With r2SCAN, static, by perturbation theory, we obtain for K3VO4 [I-42m] a static powder SHG coefficient of 1.56 pm/V and a static SHG d_max (parallel polarizations) of 2.14 pm/V. Calculations on NbO2F [Cc] with hybrid DFT (HSE06) yield a calculated Eg^dir of 4.11 eV. In the lab, NbO2F (alloy, Pm-3m) shows a band gap of 3.2 eV.